Calculated properties

hexagonal AuPt in P-6m2
functional: MS2
atomic volume: 16 Å^3/atom

tetragonal SbAlO3 in P4mm, at 1 GPa
functional: HSE06@PBE
theoretical Eg: 2.2 eV

WMo3O12 in Pm, +1.2% uniaxial strain along [100]
functional: rev-vdW-DF2
atomic volume: 13 Å^3/atom

orthorhombic Ga5P4As in Imm2
functional: DFT-PBE
E_f: -0.4 eV per atom

cubic GeNiSi in F-43m, on the lattice of CoNiSi
functional: DFT-PBEsol
theoretical Eg: 0.0 eV

trigonal V2SSe3 in P3m1, on the lattice of W2SSe3
functional: DFT-r2SCAN
density of states within about 0.2 eV of the Fermi energy: 0.121 states/eV per atom
spin polarisation of the electronic states near the Fermi level: -32.30 %
maximum local spin moment: 0.999 μ_B

tetragonal HCl in I4mm, at 3 GPa
functional: DFT (LDA)
electron band mass: 0.50 m₀

trigonal Sn4C3Ge in P3m1
functional: r2SCAN+rVV10+SOC
density of states within about 0.2 eV of the Fermi energy: 0.227 states/eV per atom

paraelectric NbLiO3 in R-3c
functional: PBE+D2
theoretical minimum direct energy gap: 2.702 eV
observed: NbLiO3 (R3c): smallest direct gap 3.9 eV (single crystal, 298 K, direct transition)

hexagonal MgS in P63mc, at 12 GPa
functional: RPBE
atomic volume: 20 Å^3/atom
observed: MgS (Fm-3m) at ambient pressure: volume 17.61 Å³/atom (diffraction)

monoclinic MoTa3 in P2/m
functional: DFT-PBEsol
density of states within about 0.2 eV of the Fermi energy: 1.046 states/eV per atom

trigonal CrCdAgF6 in P-31c
functional: PBE+U
net spin moment: 0.3 Bohr magnetons per atom

P2O3 in Pccn
functional: PBE+D3(BJ)
theoretical density: 2.558 g/cm³
mean NN distance: 1.651 angstrom
lattice constant a: 4.321 angstrom
length of lattice vector b: 13.02 angstrom
c-axis lattice parameter: 5.073 angstrom
mean bond length between the P site and its 3 nearest neighbours: 1.662 angstrom
observed: P2O3 (P21/m): density 2.14 g/cm³

NiO, two-dimensional (2D) nanosheet, +1.6% uniaxial strain in its plane, at right angles to a shortest lattice vector, other dimensions held
functional: DFT-PBE
density of states within about 0.2 eV of the Fermi energy: 0.643 states/eV per atom
spin polarisation of the electronic states near the Fermi level: -46.44 %
maximum local spin moment: 0.982 μ_B
strain energy: 3.145 meV/atom
uniaxial membrane stress (negative in compression): 1.970 N/m

rock-salt MgO
functional: PW91
electron band mass: 0.33 m₀

hexagonal Ge3Si3N8 in P-6, +2% biaxial strain in the (0001) plane
functional: DFT-r2SCAN
theoretical minimum direct energy gap: 3.304 eV

tetragonal Fe2Cr2C in P4/mmm
functional: DFT-PBE
remark: doubtful
atomic volume: 10 Å^3/atom

orthorhombic VHfSiGe in Pmm2
functional: DFT-PBE
atomic volume: 16 Å^3/atom

tetragonal Cr2LaKO6 in P4/mmm, at 4 GPa
functional: DFT-PBE
remark: without LO-TO splitting
highest phonon wavenumber at q = 0 (without LO–TO splitting): 568 cm-1

tetragonal Zn4MgO5 in I-4m2, -3% biaxial strain in the (100) plane
functional: DFT-PBE
atomic volume: 12 Å^3/atom

rhombohedral Au3Be4Cd in R3
functional: MACE-MPA-0 (machine-learned potential)
c44: 50.66 GPa
Poisson's ratio (Hill): 0.369
vL (polycrystal): 4.190 km/s
aggregate shear-wave velocity VS: 1.908 km/s
θD^el: 270.3 K

trigonal MoWN2 in P3m1, P3m1 order with 12% unlike pairs
functional: DFT-PBE
atomic volume: 10 Å^3/atom

cubic TiZrBa2O6 in Fm-3m, +1.5% uniaxial strain along [110], other dimensions held
functional: PBE0+D3(BJ)
theoretical minimum direct energy gap: 4.575 eV

rhombohedral Hf2BiNaO6 in R3
functional: DFT-PBEsol
θD^el: 398.4 K

Ge3Si in P3m1, +1.5% biaxial strain in the (0001) plane, other dimensions held
functional: Tersoff (force field)
strain energy: 6.167 meV/atom
mean in-plane stress (negative in compression): 2.905 GPa

monoclinic MoHfO5 in C2/m, -0.8% uniaxial strain along [100]
functional: DFT-PBEsol
maximum distance from Mo to its first-shell neighbors: 1.996 angstrom
mean strain normal to the load axis: 0.291 %

rutile RuO2, -2.4% biaxial strain in the (001) plane
functional: DFT-PBEsol
density of states within about 0.2 eV of the Fermi energy: 0.519 states/eV per atom
strain energy: 17.62 meV/atom
mean in-plane stress (negative in compression): -11.53 GPa

orthorhombic AlInPSb in Pmm2, on the lattice of InGaPSb
functional: MACE-MPA-0 (machine-learned potential)
incompressibility: 56 GPa

SnHfS4, two-dimensional (2D) nanosheet
functional: DFT-PBE
CBM depth below vacuum: 6.3 eV

hexagonal Tl3I2Br in P-6m2
functional: DFT-PBE
atomic volume: 43 Å^3/atom

InGaNSb in Pmm2
functional: RPBE
remark: doubtful: it includes the strain energy of another functional's geometry
E_f: 0.2 eV per atom

trigonal Ni4PtFe in P3m1, -0.5% biaxial strain in the (0001) plane
functional: PET-OMat-S (machine-learned potential)
strain energy: 0.744 meV/atom
mean in-plane stress (negative in compression): -2.000 GPa